With DFT-PBEsol, we obtain for the (010) face of Pb1 S2 Sn1 in Amm2 (8.1 Å thick film) a calculated E_g of 1.0 eV. As measured, bulk Pb1 S2 Sn1 (Pnma) has an optical gap of 1.05 eV.

With DFT-PBE, we obtain for the (100) face of As1 Ga2 P1 in C2/m (13.1 Å thick film) (remark: doubtful: the gap is so narrow that the bands may be crossed or inverted) a calculated E_g of 0.1 eV. Experiment gives bulk As1 Ga2 P1 (alloy, F-43m) a band gap of 2.0 eV (300 K).

With DFT-PBE, we obtain for a (001)-oriented film of lutetium bismuthide (t ≈ 12 Å, outermost Bi atoms replaced with Sb) a calculated E_g of 0.0 eV.

Calculations on B1 sodium chloride with rev-vdW-DF2 yield a calculated E_g of 4.9 eV. Experiment gives it a band gap of 8.97 eV.

With optB86b-vdW, we obtain for an atomically thin sheet of bulk Janus 3R-MoSSe (5L) a calculated E_g of 0.0 eV. As measured, MoSSe (P3m1) has an optical gap of 1.78 eV (film, 1 layer, 0 K, photoluminescence of the neutral exciton).

Calculations on the (110) face of Al2 Co1 Ni1 in P4/mmm (5.9 Å thick film) with DFT-r2SCAN yield a calculated E_g of 0.0 eV.

With DFT-r2SCAN, we obtain for O4 Si1 Sn1 in Pmmm a calculated E_g of 2.6 eV.

With r²SCAN+D4, we obtain for the (0001) face of α-quartz silica (9.1 Å thick film) a calculated E_g of 4.3 eV. In experiments on bulk SiO2 (quartz, P3121), the band gap is 9.0 eV (approximate).

Calculations on the (11-20) face of Au1 Bi1 Sr1 in P63/mmc (9.8 Å thick film) with PW91 yield a calculated E_g of 0.4 eV.

With DFT-PBEsol, we obtain for the (11-20) face of Cd2 S1 Se1 in R3m (6.3 Å thick film) a calculated E_g of 1.6 eV.

With r²SCAN+D3(BJ), we obtain for the (110) face of CsCl-type SrCd (16.9 Å thick film) a calculated E_g of 0.0 eV.

With GLLB-SC, we obtain for hafnium germanate in I-4m2 a calculated E_g of 5.0 eV.

With DFT (LDA), we obtain for TiSi in Cmmm a calculated E_g of 0.0 eV. Experiment gives TiSi (Pnma) a band gap of 0 eV (metallic, no gap).

Calculations on the (11-20) face of Si3 Sn1 in R3m (6.1 Å slab, dangling bonds saturated with H) with HSE06@PBE yield a calculated E_g of 2.1 eV.

Calculations on the (110) face of Al1 Au1 Cu2 in Pmmm (4.4 Å thick film) with DFT-PBEsol yield a calculated E_g of 0.0 eV.

Calculations on Ba5 Cs4 Na3 in Amm2 with MS2 yield a calculated E_g of 0.0 eV.